Simulation summary

In the lab, K3BP2 (C2/c) shows a volume of 29.20 Å³/atom (diffraction). When K3BP2 in C2/c is calculated with PBEsol, the cell volume per atom is 28 A^3/atom. When NaAgTe in Cmme, no. 67 is calculated with HSE06 (remark: doubtful: it includes the strain energy of another functional's geometry), the E_f is -0.6 eV/atom. When ordered Cs₀.₇₅Rb₀.₂₅PbI₃ in Pm, no. 6 is calculated with HSE06, the theoretical E_g is 3.2 eV. When SrCdH₂O₂F₂ in Pm, no. 6 is calculated with PBEsol+D3(BJ) (remark: doubtful: it includes the strain energy of another functional's geometry), the E_f is -2.1 eV/atom. When Ba₃ZnO₄ in R3̄c, no. 167 is calculated with r²SCAN, the lattice constant a is 7.904 Å, the c-axis lattice parameter is 16.53 Å, the density is 6.030 g/cm3, the average nearest-neighbor distance ⟨d_NN⟩ is 2.316 Å and the average distance between Zn and its 3 nearest neighbours is 1.878 Å. When Ti₃C in Immm, no. 71 is calculated with PBEsol, the dimensionless electron–phonon coupling λ_el-ph is 0.560 and the electronic mean free path at T = 300 K is 2.368 nm. When MgScAg₂ in Fm3̄m, no. 225 (constrained to the MgScCu₂ lattice) is calculated with r²SCAN, the average nearest-neighbor distance ⟨d_NN⟩ is 2.748 Å and the Ag-site bond length averaged over the 8 nearest neighbours is 2.748 Å. We ran r²SCAN on ordered Ta₁.₂₅Nb₀.₇₅Pt in I4mm, no. 107 and found that its electronic density of states near the Fermi level (within about 0.4 eV) is 0.740 states/eV per atom, its highest zone-center phonon frequency of the computed cell is 238.5 1/cm and its E_mix (ref. Nb₂Pt and Ta₂Pt, both P4/nmm) is -14.91 meV/atom. When Ti in P6/mmm (+1.5% uniaxial strain along [0001], other dimensions held) is calculated with SCAN, the electronic density of states near the Fermi level (within about 0.2 eV) is 0.869 states/eV per atom, the mean magnitude of the group velocity on the Fermi surface is 2.336 10⁵ m/s, the strain energy per atom is 2.246 meV/atom and the σ_uniaxial (tensile > 0) is 3.921 GPa. When NaAgCdSiTe₄ in I4̄, no. 82 is calculated with PET-OMat-S (machine-learned potential), the E_f is -0.4 eV/atom. We ran PBEsol on BaRu₂S₄O₂ in C2, no. 5 and found that its Ba-site bond length averaged over the 2 nearest neighbours is 2.612 Å. Measurements on AlAs (F-43m) find a smallest direct gap of 2.95 eV (zincblende, 300 K). We ran GW (G₀W₀@r²SCAN) on zinc-blende aluminum arsenide in F4̄3m, no. 216 and found that its theoretical lowest direct bandgap is 3.247 eV. When Na₂YScSeS₃ in Pm, no. 6 is calculated with r²SCAN, the average distance between Se and its 6 nearest neighbours is 2.849 Å and the average distance between S and its 6 nearest neighbours is 2.801 Å. We ran WC on SrMg2AsSb in P3m1 and found that its theoretical lowest direct bandgap is 0.908 eV. When Fe₂GaC in C2/m, no. 12 is calculated with HSE06 (remark: not the ground state), the total magnetic moment per atom is 0.8 Bohr magnetons per atom. We ran PET-MAD-S 1.6 (machine-learned potential) on vacancy-ordered double perovskite Rb2SnBr6 in Fm-3m (+1.5% biaxial strain in the (001) plane) and found that its strain energy per atom is 0.494 meV/atom and its average in-plane stress (tensile positive) is 0.160 GPa.